When K5CoO2Se (P4/mmm) is calculated with r²SCAN+rVV10, the largest atomic magnetic moment is 1.68 μB, the saturation magnetisation μ_0M_s is 0.00 T and the energy of the lowest non-ferromagnetic order relative to the ferromagnetic state is -5 meV per magnetic atom.

When NbVO4H (Cc, #9) is calculated with r²SCAN+rVV10, the largest atomic magnetic moment is 1.88 μB, the saturation magnetisation μ_0M_s is 0.50 T and the energy of the lowest non-ferromagnetic order relative to the ferromagnetic state is 2.1 meV per magnetic atom.

When Ir3Mn5N (P4/mmm, #123) is calculated with r2SCAN, the largest atomic magnetic moment is 3.14 μB, the saturation magnetisation μ_0M_s is 0.00 T, the abs((N_↑ − N_↓)/(N_↑ + N_↓)) at EF is 0.0 % and the energy of the lowest non-ferromagnetic order relative to the ferromagnetic state is -343 meV per magnetic atom.

When NaSrCu2F7 (C2/c) is calculated with r2SCAN, the largest atomic magnetic moment is 0.77 μB, the saturation magnetisation μ_0M_s is 0.00 T and the energy of the lowest non-ferromagnetic order relative to the ferromagnetic state is -9 meV per magnetic atom.

We ran r2SCAN on MnBaP2 (Imm2, #44) and found that its largest atomic magnetic moment is 3.70 μB, its saturation magnetisation μ_0M_s is 0.00 T, its abs((N_↑ − N_↓)/(N_↑ + N_↓)) at EF is 0.0 % and its energy of the lowest non-ferromagnetic order relative to the ferromagnetic state is -544 meV per magnetic atom.

We ran r²SCAN+U on FeMnF6 (P-421m, #113) and found that its largest atomic magnetic moment is 4.06 μB, its saturation magnetisation μ_0M_s is 0.00 T and its energy of the lowest non-ferromagnetic order relative to the ferromagnetic state is -48.4 meV per magnetic atom.

When SnNiCs2Cl6 (P-6m2, #187) is calculated with r²SCAN+rVV10, the largest atomic magnetic moment is 1.56 μB, the saturation magnetisation μ_0M_s is 0.00 T and the energy of the lowest non-ferromagnetic order relative to the ferromagnetic state is -9 meV per magnetic atom.

Experimentally, SnMn3 (hexagonal, AB-stacked breathing kagome, P63/mmc) has an ordered moment of 3 μB (for Mn, neutron diffraction). When SnMn3 (Pm-3m, #221) is calculated with r2SCAN, the largest atomic magnetic moment is 4.07 μB, the saturation magnetisation μ_0M_s is 0.73 T, the abs((N_↑ − N_↓)/(N_↑ + N_↓)) at EF is 21 % and the energy of the lowest non-ferromagnetic order relative to the ferromagnetic state is -107.9 meV per magnetic atom.

When NiCoTi4 (P4/mmm, #123) is calculated with r2SCAN, the largest atomic magnetic moment is 1.23 μB, the saturation magnetisation μ_0M_s is 0.09 T, the abs((N_↑ − N_↓)/(N_↑ + N_↓)) at EF is 5 % and the energy of the lowest non-ferromagnetic order relative to the ferromagnetic state is 2 meV per magnetic atom.

We ran r2SCAN on MnZr5Ge3 (P-62m, #189) and found that its largest atomic magnetic moment is 3.47 μB, its saturation magnetisation μ_0M_s is 0.00 T and its abs((N_↑ − N_↓)/(N_↑ + N_↓)) at EF is 0.0 %.

When TiFeAs (P-62m) is calculated with r2SCAN, the largest atomic magnetic moment is 2.19 μB, the saturation magnetisation μ_0M_s is 0.00 T, the abs((N_↑ − N_↓)/(N_↑ + N_↓)) at EF is 0.0 % and the energy of the lowest non-ferromagnetic order relative to the ferromagnetic state is -85 meV per magnetic atom.

In experiments on MnCoO3 (ilmenite, R-3), the saturation magnetisation is 0.161 T (298 K). We ran PBE+U on MnCoO3 (C2/m, #12) and found that its largest atomic magnetic moment is 2.82 μB, its saturation magnetisation μ_0M_s is 0.00 T, its abs((N_↑ − N_↓)/(N_↑ + N_↓)) at EF is 100 % and its energy of the lowest non-ferromagnetic order relative to the ferromagnetic state is -46 meV per magnetic atom.

We ran r2SCAN on U2GeAsTe2 (P42/mmc, #131) (remark: the magnetic order is undecided) and found that its largest atomic magnetic moment is 2.29 μB, its saturation magnetisation μ_0M_s is 0.36 T, its abs((N_↑ − N_↓)/(N_↑ + N_↓)) at EF is 78 % and its energy of the lowest non-ferromagnetic order relative to the ferromagnetic state is 4 meV per magnetic atom.

We ran PBE+U on MnSiF6 (R-3, #148) and found that its largest atomic magnetic moment is 4.31 μB, its saturation magnetisation μ_0M_s is 0.00 T and its energy of the lowest non-ferromagnetic order relative to the ferromagnetic state is -1 meV per magnetic atom.

We ran r²SCAN+U on Ti6MnTeO16 (Cmmm, #65) and found that its largest atomic magnetic moment is 4.02 μB, its saturation magnetisation μ_0M_s is 0.00 T and its energy of the lowest non-ferromagnetic order relative to the ferromagnetic state is -9.5 meV per magnetic atom.

We ran r²SCAN+U on MnLiCsO3 (Cmcm, #63) and found that its largest atomic magnetic moment is 2.59 μB, its saturation magnetisation μ_0M_s is 0.00 T and its energy of the lowest non-ferromagnetic order relative to the ferromagnetic state is -85 meV per magnetic atom.

When MnTaP (Pnma, #62) is calculated with PBE, the largest atomic magnetic moment is 0.50 μB, the saturation magnetisation μ_0M_s is 0.00 T, the abs((N_↑ − N_↓)/(N_↑ + N_↓)) at EF is 0.0 % and the energy of the lowest non-ferromagnetic order relative to the ferromagnetic state is -6 meV per magnetic atom.

When V4MgO5 (R3m, #160) is calculated with r²SCAN+U, the largest atomic magnetic moment is 2.18 μB, the saturation magnetisation μ_0M_s is 0.00 T and the energy of the lowest non-ferromagnetic order relative to the ferromagnetic state is -392 meV per magnetic atom.

When Ta2Fe (Fddd) is calculated with PBE, the largest atomic magnetic moment is 0.60 μB, the saturation magnetisation μ_0M_s is 0.14 T, the abs((N_↑ − N_↓)/(N_↑ + N_↓)) at EF is 8 % and the energy of the lowest non-ferromagnetic order relative to the ferromagnetic state is 1.1 meV per magnetic atom.

We ran r2SCAN on CrNaN2 (I-42d, #122) and found that its largest atomic magnetic moment is 1.00 μB, its saturation magnetisation μ_0M_s is 0.22 T, its abs((N_↑ − N_↓)/(N_↑ + N_↓)) at EF is 100 % and its energy of the lowest non-ferromagnetic order relative to the ferromagnetic state is 70 meV per magnetic atom.

We ran r²SCAN+rVV10 on Gd4CN2Cl2 (P-3m1, #164) and found that its largest atomic magnetic moment is 6.95 μB, its saturation magnetisation μ_0M_s is 1.91 T, its abs((N_↑ − N_↓)/(N_↑ + N_↓)) at EF is 100 % and its energy of the lowest non-ferromagnetic order relative to the ferromagnetic state is 0.0 meV per magnetic atom.

As measured, FeSO5H (Pnma) has an ordered moment of 4.55 μB (for Fe, 4.2 K, neutron powder diffraction). When tavorite-type FeSO5H is calculated with r2SCAN, the largest atomic magnetic moment is 3.93 μB, the saturation magnetisation μ_0M_s is 0.00 T and the energy of the lowest non-ferromagnetic order relative to the ferromagnetic state is -107 meV per magnetic atom.

When SnCuGd (P63mc) is measured, the ordered moment is 6 μB (polycrystal, for Gd, 4 K, neutron powder diffraction). We ran r2SCAN on SnCuGd (P63mc, #186) and found that its largest atomic magnetic moment is 7.11 μB, its saturation magnetisation μ_0M_s is 0.00 T, its abs((N_↑ − N_↓)/(N_↑ + N_↓)) at EF is 0.0 % and its energy of the lowest non-ferromagnetic order relative to the ferromagnetic state is -12 meV per magnetic atom.

We ran r2SCAN on HfCrTlSe4 (P2/m, #10) and found that its largest atomic magnetic moment is 2.94 μB, its saturation magnetisation μ_0M_s is 0.00 T and its energy of the lowest non-ferromagnetic order relative to the ferromagnetic state is -8 meV per magnetic atom.